Simulation summary

We ran DFT-HSE06 on tetragonal YOI (P4/nmm, tetragonal) and found that its calculated direct gap Eg^dir is 4.77 eV.
When monoclinic CsSb3F10 (C2/m, monoclinic) is calculated with r²SCAN+rVV10, the calculated direct gap Eg^dir is 2.46 eV.
When double perovskite Ba2PrTaO6 (C2/m, monoclinic) is calculated with DFT-HSE06 (remark: 4f levels left out), the calculated direct gap Eg^dir is 5.12 eV.
When orthorhombic TaON (Pca21, orthorhombic) is calculated with DFT-HSE06, the calculated direct gap Eg^dir is 2.92 eV. Experimentally, TaON (C2/m) has a smallest direct gap of 2.59 eV (powder, optical).
When rhombohedral Ho2(BF4)3F3 (R3c, rhombohedral) is calculated with DFT-HSE06 (remark: 4f levels left out), the calculated direct gap Eg^dir is 9.41 eV.
We ran DFT-HSE06 on Th2SbON (Cmme) and found that its calculated direct gap Eg^dir is 0.99 eV and its mass per unit volume is 9.74 g/cm^3. In experiments on Th2SbON ((Na0.25Bi0.75)2O2Cl type, I4/mmm), the density is 9.76 g/cm³ (oxygen saturated, X-ray density).
We ran DFT-HSE06 on M'-YTaO4 (P2/c) and found that its calculated direct gap Eg^dir is 6.15 eV, its mass per unit volume is 7.53 g/cm^3 and its decomposition energy (negative if stable) is -61 meV/atom. As measured, YTaO4 (C2/c) has a band gap of 5.0 eV (transmittance). As measured, YTaO4 (M' monoclinic, P2/c) has a density of 7.55 g/cm³ (lightly doped phosphor).
We ran DFT-HSE06 on tetragonal KAgO (I4/mmm, tetragonal) and found that its calculated direct gap Eg^dir is 2.97 eV.
We ran DFT-HSE06 on Li2SrSiO4 (P3121) and found that its calculated direct gap Eg^dir is 6.68 eV.
We ran DFT-HSE06 on MgBe2N2 (P-3m1) and found that its calculated direct gap Eg^dir is 6.60 eV.
We ran r²SCANh on Lu2Sn2O7 (Fd-3m) and found that its calculated direct gap Eg^dir is 4.38 eV, its calculated E_gap with SO coupling is 4.36 eV, its mass per unit volume is 8.56 g/cm^3 and its decomposition energy (negative if stable) is -22 meV/atom.
We ran DFT-HSE06 on Cs2MgBr4 (I4/mmm) and found that its calculated direct gap Eg^dir is 5.23 eV.